{"compound": "tetragonal W2Ru2CuAl3", "space_group": "P4mm", "method": "rMS-RPBEl", "cell volume per atom [Å³/atom]": 14.6}
{"compound": "tetragonal MgY2Al7", "space_group": "P-4m2", "method": "r2SCAN", "cell volume per atom [Å³/atom]": 20.4}
{"compound": "orthorhombic AlBNP", "space_group": "Pmm2", "method": "r2SCAN", "cell volume per atom [Å³/atom]": 11.2}
{"compound": "MgCdO2", "space_group": "R3m", "system": "at 4 GPa", "method": "r2SCAN", "cell volume per atom [Å³/atom]": 13.5}
{"compound": "monoclinic Ca2SnGeSe4", "space_group": "P2/m", "system": "-0.75% biaxial strain parallel to (001)", "method": "MACE-MPA-0 (machine-learned potential)", "cell volume per atom [Å³/atom]": 26.3}
{"compound": "SrCa2Sb2", "space_group": "P-3m1", "method": "LDA", "cell volume per atom [Å³/atom]": 33.8}
{"compound": "tetragonal BaPdSiGe2", "space_group": "I4mm", "system": "+3% biaxial strain parallel to (100)", "method": "r²SCAN+SOC", "cell volume per atom [Å³/atom]": 21.7}
{"compound": "rhombohedral Ta2Ni3Rh", "space_group": "R-3m", "method": "PBEsol", "cell volume per atom [Å³/atom]": 13.2}
{"compound": "Hf2ZrS2Se4", "space_group": "C2/m", "method": "r²SCAN+D3(BJ)", "cell volume per atom [Å³/atom]": 24.4}
{"compound": "In3N2P", "space_group": "P3m1", "system": "+3% uniaxial strain along [11-20]", "method": "PBEsol", "cell volume per atom [Å³/atom]": 18.6}
{"compound": "cubic MgScCuZn", "space_group": "F-43m", "method": "r2SCAN", "cell volume per atom [Å³/atom]": 16.7}
{"compound": "trigonal BaPbSO6", "space_group": "P312", "method": "HSE06", "cell volume per atom [Å³/atom]": 14.5}
{"compound": "hexagonal ScCuIn", "space_group": "P63/mmc", "method": "PBEsol", "cell volume per atom [Å³/atom]": 18.2}
{"compound": "CaAg", "space_group": "Cmcm", "experiment": "volume 27.05 Å³/atom (diffraction)", "method": "PET-OMAD-S (machine-learned potential)", "cell volume per atom [Å³/atom]": 25.7}
{"compound": "γ''-NbNi3", "system": "under uniaxial strain of +1% in the [110] direction", "experiment": "unstrained NbNi3 (I4/mmm): volume 12.14 Å³/atom (diffraction)", "method": "r2SCAN", "cell volume per atom [Å³/atom]": 12.1}
{"compound": "monoclinic CoC2N2S2", "space_group": "C2/m", "system": "2 GPa", "experiment": "CoC2N2S2 (C2/m) at ambient pressure: volume 16.72 Å³/atom (300 K, diffraction)", "method": "rVV10", "remark": "doubtful", "cell volume per atom [Å³/atom]": 14.4}